With SevenNet-l3i5 (machine-learned potential), we obtain for Ga2Cd (space group No. 139) an elastic constant C11 of 39.19 GPa, an elastic constant C12 of 51.80 GPa, an elastic constant C13 of 44.42 GPa, an elastic constant C33 of 51.03 GPa and an elastic constant C44 of -0.89 GPa.

With DFT (PBEsol), we obtain for CaBa2B2Se6 (space group No. 12) an energy of formation of -1.14 eV per atom.

Calculations on Ru2MoTi3 (space group No. 164) with r2SCAN meta-GGA yield a calculated band gap of 0.00 eV.

With PET-OMat-S (machine-learned potential), we obtain for Al3Cr4Ta (space group No. 123) (remark: without LO-TO splitting) a top optical phonon of 311 cm⁻¹.

With MACE-MPA-0 (machine-learned potential), we obtain for Bi2GeO5 (space group No. 36) (ε_[010] = -1.2%, uniaxial) a volume of 15.1 Å³ per atom. When unstrained Bi2GeO5 (Cmc21) is measured, the volume is 14.46 Å³/atom (diffraction).

Calculations on In2Ag6Cu3 (space group No. 12) with HSE12s+SOC yield a volume of 17.1 Å³ per atom.

Calculations on Sc2Ba2O5 (space group No. 12) with SCAN (remark: doubtful: it includes the strain energy of another functional's geometry) yield an energy of formation of -3.45 eV per atom.

With r²SCAN+D3(BJ), we obtain for C6H4F4Br2Bi2 (space group P-1) (remark: doubtful) a hole mass (harmonic mean over directions) of 1.800 m_e.